Computed values

Sb2Ge2S5, sheet by vdW-DF -> E$_{vac}$ − E$_{VBM}$ 5.72 eV
ThInTe (No. 129), on the lattice of ThBiTe by PET-OMat-S (machine-learned potential) -> bulk modulus B 51 GPa
VCoSi (No. 216) by DFT-PBE -> C44 112.9 GPa, Poisson's ratio (Hill) 0.268, polycrystalline P-wave velocity 7.619 km s⁻¹, aggregate shear-wave velocity V$_{S}$ 4.290 km s⁻¹, Θ$_{D}$ (elastic) 600.4 K
Ba2ZrTiO6 (P4/mmm), +3% uniaxial strain along [001] by DFT-PBEsol -> calculated bandgap 1.86 eV; vs observed: unstrained Ba2ZrTiO6 (alloy, Pm-3m): band gap 3.3 eV (diffuse reflectance)